DFT results

According to the Hubbard-I limit (on PBEsol, with multiplets scaled to measurement), tetragonal calcium cerium phosphide (CaCeP$_{2}$) in I4$_{1}$/amd has a f-ion valence in the Hubbard-I approximation of 3 and a VB → f electron transfer energy in the Hubbard-I limit of 5.1 eV.